SnSi3CGe3 [Amm2], +2% uniaxial strain along [010], other dimensions held / GGA-PBEsol / average distance from each atom to its closest neighbor 2.242 angstrom / shortest Ge–neighbor distance in the first coordination shell 2.399 angstrom / maximum distance from Ge to its first-shell neighbors 2.671 angstrom
beta-tin Ge [I41/amd] / GGA-PBE (remark: doubtful: it includes the strain energy of another functional's geometry) / energy difference ΔE relative to the diamond-type (A4) structure 216.4 meV/atom
TaMoRe2 [P2/m] / WC / computed energy gap 0.0 eV
TaSiC2 [Pmm2] / GGA-PBEsol / mean atomic volume 11 Å^3/atom
Al2PAs [R3m], +0.5% biaxial strain in the (0001) plane / GGA-PBEsol / E_strain 0.546 meV/atom / direction-averaged in-plane stress σip (positive for tension) 0.849 GPa
TiSi2 [Fm-3m] / GGA-PBEsol / DOS near EF (about ±0.2 eV) 1.080 states/eV per atom / Fermi-surface average of vF 3.392 10⁵ m/s / spin polarization ratio near the Fermi energy 9.48 % / ΔE (vs. Fddd phase) 760.2 meV/atom
anatase TiO2 [I41/amd], +1% (110) biaxial strain / GGA-PBEsol / strain along the (110) plane normal -1.092 %
ordered MgSn0.5Ge0.5O3 [R3], +2% (11-20) biaxial strain, out-of-plane dimension fixed / GGA-PBE (remark: doubtful) / direction-averaged hole mass mh (harmonic mean) 2.017 m0
NbRu [R-3m] / PET-MAD-S 1.6 (machine-learned potential) (remark: doubtful: it relaxed to a cell whose proportions differ from the given one's by over 8%) / relative energy E_rel vs. the CsCl-type polymorph 203.1 meV/atom
MgV2O6 [C2/m] / GGA-PBEsol / unit-cell parameter a 9.876 angstrom / unit-cell parameter b 3.464 angstrom / unit cell dimension c 6.998 angstrom / mass density 3.114 g/cm3 / average distance from each atom to its closest neighbor 1.736 angstrom / angle between the a and c axes of the conventional cell 98.15 °; vs lab value: a = 9.296, b = 3.5, c = 6.741 Å (monoclinic brannerite-type, powder XRD, on the paper's own axes)
rubidium-intercalated graphite (RbC8), -1.5% [010] uniaxial strain / GGA-PBE / mean atomic volume 14 Å^3/atom
half-Heusler TaFeSb [F-43m], +3% uniaxial strain along [110] / DFT-LDA / computed minimum direct energy gap 1.381 eV